Computed values

GeSi<sub>10</sub>C (P3m1), (0001)-plane biaxial strain: -2% / GFN1-xTB (tight binding) (remark: without LO-TO splitting) / highest zone-center phonon: 634 cm-1
BaZnGa2Al (I-4m2) / DFT (LDA) (remark: without LO-TO splitting) / highest zone-center phonon: 260 cm-1
Zr2Mo3Ir (R-3m) / DFT-PBEsol (remark: without LO-TO splitting) / highest zone-center phonon: 308 cm-1
In<sub>3</sub>AlAs<sub>2</sub>Bi<sub>2</sub> (P3m1), lattice fixed to that of In<sub>3</sub>AlAs<sub>2</sub>Sb<sub>2</sub> / DFT-PBEsol (remark: without LO-TO splitting) / highest zone-center phonon: 330 cm-1
LiIrTe<sub>2</sub> (P-3m1), +6.75% [11-20]/[1-100] shear strain / BLYP (remark: without LO-TO splitting) / highest zone-center phonon: 204 cm-1
H3SBr (R3m), -1.5% uniaxial strain along [1-100] / PET-OMat-S+D3(BJ) (machine-learned potential) (remark: without LO-TO splitting) / highest zone-center phonon: 2095 cm-1
D022 VPd<sub>3</sub> (I4/mmm), (001)-plane biaxial strain: +2% / DFT-PBEsol (remark: without LO-TO splitting) / highest zone-center phonon: 218 cm-1
VRh (P2/m), (001)-plane biaxial strain: +1% / DFT-PBEsol (remark: without LO-TO splitting) / highest zone-center phonon: 295 cm-1
Y<sub>2</sub>SSe<sub>2</sub> (R-3m), lattice fixed to that of Bi<sub>2</sub>SSe<sub>2</sub> / r2SCAN+D3(BJ) (remark: without LO-TO splitting) / highest zone-center phonon: 263 cm-1
Mg<sub>3</sub>ZnSi<sub>2</sub>O<sub>8</sub> (Cm), +2% uniaxial deformation along [001] / DFT-HSE06 (remark: without LO-TO splitting) / highest zone-center phonon: 866 cm-1
Cu5Ge (R32) / SevenNet-0 (machine-learned potential) (remark: without LO-TO splitting) / highest zone-center phonon: 223 cm-1
In5P2As3 (Cm), at 6 GPa / DFT-r2SCAN (remark: without LO-TO splitting) / highest zone-center phonon: 355 cm-1
SrMoF6 (I4/m), -1% uniaxial strain along [110] / DFT-r2SCAN (remark: doubtful: the cells may differ in a second way, such as a distortion that only some of them made, so their differences needn't come from the stated change; without LO-TO splitting) / highest zone-center phonon: 642 cm-1
3R-tantalum disulfide / r2SCAN+D3(BJ) (remark: without LO-TO splitting) / highest zone-center phonon: 407 cm-1 [experimental value: TaS2 (2H, P63/mmc): highest zone-centre phonon = 404 cm⁻¹ (single crystal, 300 K, Raman spectroscopy)]
Tl<sub>3</sub>TaS<sub>4</sub> (I-43m) / DFT-r2SCAN (remark: without LO-TO splitting) / highest zone-center phonon: 429 cm-1
TaNbPt (Fmmm) / SevenNet-l3i5 (machine-learned potential) (remark: doubtful: it relaxed to a cell whose proportions differ from the given one's by over 8%; without LO-TO splitting) / highest zone-center phonon: 234 cm-1
TlAsTe<sub>2</sub> (R3m) / LC-ωPBE+SOC (remark: without LO-TO splitting) / highest zone-center phonon: 208 cm-1
InGa<sub>4</sub>P<sub>3</sub>Sb<sub>2</sub> (R3m), (0001)-plane biaxial strain: +3% / SG4 (remark: doubtful: differences from other cells or methods may come from unequal k-meshes, smearings or other settings; without LO-TO splitting) / highest zone-center phonon: 348 cm-1
Rh<sub>2</sub>IrAl<sub>3</sub> (P4/mmm) / PET-OMAD-S (machine-learned potential) (remark: without LO-TO splitting) / highest zone-center phonon: 391 cm-1
Na<sub>2</sub>AgInSe<sub>2</sub> (P-6m2), lattice fixed to that of Na<sub>2</sub>AgAuSe<sub>2</sub> / PET-OMat-S (machine-learned potential) (remark: without LO-TO splitting) / highest zone-center phonon: 218 cm-1
LaZrNbO<sub>6</sub> (P312) / DFT-r2SCAN (remark: without LO-TO splitting) / highest zone-center phonon: 719 cm-1
MoPtNi<sub>2</sub> (Pmm2) / SevenNet-0 (machine-learned potential) (remark: without LO-TO splitting) / highest zone-center phonon: 245 cm-1
MnCo5Ni2 (I4/mmm), on the lattice of MnCo5Pt2 / MACE-MPA-0 (machine-learned potential) (remark: without LO-TO splitting) / highest zone-center phonon: 203 cm-1
V3Zn6Al2Ga (C2/m) / DFT-r2SCAN (remark: without LO-TO splitting) / highest zone-center phonon: 355 cm-1